First-principles data

A 2D slab of BN in P-6m2 (2 layers) was studied in hybrid DFT (HSE06), where its theoretical electronic band gap equals 5.8 eV. When BN (P-6m2) is measured, the optical gap is 5.83 eV (film, 1 layer, UV-vis absorption).